{"compound": "monoclinic FePtSb6", "space_group": "C2/m, No. 12", "method": "r2SCAN", "formation energy [eV per atom]": -0.21}
{"compound": "orthorhombic Ba2TlBi2", "space_group": "Immm, No. 71", "method": "r2SCAN", "formation energy [eV per atom]": -0.84}
{"compound": "In4Te7Se3", "space_group": "Pm", "method": "r2SCAN+rVV10", "formation energy [eV per atom]": -0.37}
{"compound": "MgTaVIr3Sb3", "space_group": "Cm", "method": "r2SCAN", "formation energy [eV per atom]": -0.59}
{"compound": "cubic Ti7WN8", "space_group": "Fm-3m, No. 225", "method": "PBEsol", "formation energy [eV per atom]": -1.71}
{"compound": "Mg4P6N12Te", "space_group": "I-43m", "method": "r2SCAN", "formation energy [eV per atom]": -0.96}
{"compound": "monoclinic Zr5TiN6", "space_group": "C2/m, No. 12", "method": "r2SCAN", "formation energy [eV per atom]": -1.91}
{"compound": "trigonal TaW2", "space_group": "P-3c1, No. 165", "method": "r2SCAN", "formation energy [eV per atom]": 0.07}
{"compound": "trigonal Ga7Hf16N16Cl16", "space_group": "P-3, No. 147", "method": "r2SCAN+rVV10", "formation energy [eV per atom]": -1.84}
{"compound": "cubic CaSn3", "space_group": "Pm-3m, No. 221", "method": "LDA", "formation energy [eV per atom]": -0.48, "lab value": "formation enthalpy = -179.9 kJ/mol (powder, 298 K, experimental value quoted from Kubaschewski and Villa)"}
{"compound": "rhombohedral Sc2SbSe", "space_group": "R-3m, No. 166", "method": "r2SCAN", "formation energy [eV per atom]": -1.46}
{"compound": "orthorhombic AlSi3C3N", "space_group": "Pmm2, No. 25", "method": "HSE06", "formation energy [eV per atom]": -0.51}